Simulation summary

crystal & space group & case & functional & remark & result & expt. \\
\hline
trigonal InAl2P2As & P3m1 & neutral Va_Al defect (next to 1 As and 3 P), 24 atoms per supercell, pure elements as reference & vdW-DF2 & doubtful: it includes the strain energy of another functional's geometry & defect formation enthalpy ΔHf 4.19 eV & - \\
α-Ge(0 0 1) & - & 5.8 Å layer with hydrogen surface passivation & DFT-HSE06 & - & ionization potential (IP) 5.55 eV & - \\
fluorite CdF2 & - & - & PET-MAD-S 1.6 (machine-learned potential) & - & ΔEf -2.52 eV/atom & formation enthalpy -700 kJ/mol (298 K, thermochemical tables) \\
rhombohedral Si3C(11-20) & R3m & 6.6 Å slab & DFT-r2SCAN & - & surface energy γ 1.09 J/m2 & - \\
hexagonal ordered W0.5Mo0.5S2 & P-6m2 & I_S defect (next to 3 W), substituted fraction x = 1/16 & DFT (LDA) & doubtful: it includes the strain energy of another functional's geometry & substitution energy E_sub 2.35 eV & - \\
WMo6 & C2/m & (001) surface, 15.7 Å film & DFT-PBE & - & DOS within ~0.2 eV of EF 0.793 states/eV per atom & - \\
monoclinic YSc2N3 & P2/m & neutral Va_Y defect, 24 atoms per supercell, pure elements as reference & DFT-PBEsol & - & defect formation enthalpy ΔHf 9.34 eV & - \\
orthorhombic ordered Si0.5Sn0.5(1 0 0) & Pmma & 12.4 Å layer with hydrogen surface passivation & DFT (LDA) & - & conduction band minimum below the vacuum level 3.82 eV & - \\
hexagonal TaW2HfSe8 & P-6m2 & P_Se defect (site 2 of 4), 12.5% P doping & LAK & - & DOS within ~0.4 eV of EF 0.349 states/eV per atom & - \\
monoclinic YNbO4(0 0 1) & P2/c & 10.5 Å slab & DFT-PBE & - & ionization potential (IP) 7.30 eV & - \\
CdSnCl6 & - & ultrathin sheet & DFT-HSE06 & - & computed maximum bandgap in the neighbourhood of the Fermi energy 4.365 eV; computed gap between the highest occupied and lowest unoccupied levels 4.365 eV & - \\
tetragonal ordered Ga0.2Al0.8P & I-4 & Ge_P defect (next to 4 Al), substituted fraction x = 1/15 & DFT-PBEsol & - & computed maximum bandgap in the neighbourhood of the Fermi energy 1.163 eV; computed gap between the highest occupied and lowest unoccupied levels 0.000 eV & - \\